DFT results

tetragonal As16Cd4In7NiSn4 [I-4] by r²SCAN+rVV10 → maximum magnetic moment on an individual atom 1.06 μB, volume magnetization μ_0M 0.00 T, Fermi-level spin polarization magnitude 0.00 %, E(lowest non-FM order) − E(FM) -73 meV per magnetic atom
monoclinic barium vanadium sulfide (Ba2VS4) [P2_1/m] by r2SCAN meta-GGA → bulk modulus B 30 GPa
Y3Pt2In3 [P-62m] by r2SCAN meta-GGA → bulk modulus B 88 GPa
La3BiS6 [R-3], neutral Bi vacancy by r2SCAN meta-GGA → vacancy-induced change in total magnetic moment 1 μB
monoclinic In15NiP8Sb8 [C2] by r²SCAN+rVV10 → maximum magnetic moment on an individual atom 0.83 μB, volume magnetization μ_0M 0.00 T, Fermi-level spin polarization magnitude 0.00 %, E(lowest non-FM order) − E(FM) -27 meV per magnetic atom
tetragonal barium terbium niobium oxide (Ba2TbNbO6) [I4/m] by r2SCAN meta-GGA → atomic volume 15.2 Å³/atom [experiment: volume 15.19 Å³/atom (diffraction)]
orthorhombic titanium tin oxide (TiSn7O16) [Immm] by HSE06 hybrid DFT → theoretical band-gap energy 3.37 eV
monoclinic barium bismuth oxide (BaBi2O4) [C2/m] by HSE06 hybrid DFT → theoretical band-gap energy 3.71 eV